formula	symmetry	system	functional	remark	result	expt.
TiTaSiGe	Pmmn	-1.2% biaxial strain in the (100) plane	PBE	-	density of states within about 0.2 eV of the Fermi level 0.478 states/eV per atom; energy relative to the unstrained cell 3.274 meV/atom; mean in-plane stress, positive in tension -2.592 GPa	-
zinc-blende CdTe	F-43m	-	HSE06@PBE	-	calculated smallest direct gap 1.459 eV	band gap = 1.44 eV (cubic, direct)
vanadium rhenium telluride VReTe₄	P6̄m2	pressure: 0.5 GPa	rVV10	-	magnetic moment 0.17 μB per atom	-
rock-salt NbC	Fm-3m	-	PBEsol	-	elastic constant C44 174.2 GPa	C44 = 150 GPa (rock salt, single crystal)
Ba2LaTaO6	R-3	+3% biaxial strain in the (0001) plane	PBE	-	energy relative to the unstrained cell 18.90 meV/atom; mean in-plane stress, positive in tension 6.017 GPa	-
CdHgSe2	P-4m2	-	RPBE	-	bulk modulus 40 GPa	-
intermetallic MgY	P6̄m2	-	RPBE	-	bulk modulus 32 GPa	MgY (Pm-3m): bulk modulus = 42 GPa (Voigt average from measured stiffnesses)
CaHCl	P6₃/mmc	-	PBE0@PBE	-	calculated band gap 5.81 eV	-
cubic perovskite MnRbF₃	-	-	r2SCAN	not the ground state	bulk modulus 74 GPa	bulk modulus = 67.23 GPa (perovskite (cubic), 295 K, adiabatic, ultrasonic pulse)
intermetallic WMo₆	Fmmm	-1% equibiaxial strain in (010)	PET-MAD-S 1.6 (machine-learned potential)	-	volume 15.6 Å³ per atom	-
intermetallic RuRhAl₂	P4/mmm	under uniaxial strain of -1% in the [110] direction	TPSS	-	density of states within about 0.2 eV of the Fermi level 0.409 states/eV per atom; mean Fermi velocity 5.488 10⁵ m/s	-
Mn2Fe2PdNi11	Amm2	+2% biaxial strain in the (100) plane	PBEsol	-	longest distance from Fe to its first shell of neighbours 2.594 Å; strain normal to the (100) plane -2.321 %	-
CdZnS2	P3m1	+2% uniaxial strain along [0001], other dimensions held	Stillinger-Weber (force field)	-	energy relative to the unstrained cell 3.317 meV/atom; uniaxial stress, positive in tension 2.265 GPa	-
ordered VSe₀.₅S₀.₅	P6̄m2	-	PBEsol	-	lattice constant a 3.194 Å; lattice constant c 6.277 Å; density 6.375 g/cm³; mean distance to the nearest neighbour 2.387 Å	-
AlB2-type TaB₂	P6/mmm	-	PBEsol	-	volume 9.1 Å³ per atom	volume = 8.81 Å³/atom (diffraction)
KCuH3	I4/mcm	-	PBEsol	-	volume 11.1 Å³ per atom	-
copper aluminum telluride CuAlTe₂	P3m1	-1% equibiaxial strain in (0001)	LAK	-	volume 28.6 Å³ per atom	-
sodium strontium osmium sulfide NaSr₂OsS₆	Fm3̄m	pressure: 3 GPa	MACE-MPA-0 (machine-learned potential)	-	volume 22.5 Å³ per atom	-
ordered WSe₀.₂₅Te₁.₇₅	P3m1	-	HSE06@PBE	-	calculated band gap 1.01 eV	-
lutetium manganese silicide LuMnSi₂	Pnma	-	PBE	-	largest spin moment on one atom 1.240 μB	-
Ca2CuCo2O5	C2	-	r2SCAN	-	largest spin moment on one atom 2.630 μB	-
CsCl-type RuSi	-	-	PBE	-	longitudinal speed of sound in a polycrystal 6.813 km/s; transverse speed of sound in a polycrystal 3.507 km/s; elastic Debye temperature 501.0 K	-
lithium zinc nitride LiZnN	P4̄3m	-	LDA	-	electron effective mass 0.14 electron masses	-
cesium tin chloride Cs₂SnCl₆	Fm3̄m	-	LDA	-	density 3.987 g/cm³; mean distance to the nearest neighbour 2.675 Å; lattice constant a 9.983 Å; mean distance from the Cs site to its 12 nearest neighbours 3.530 Å	a = 10.381 Å (cubic)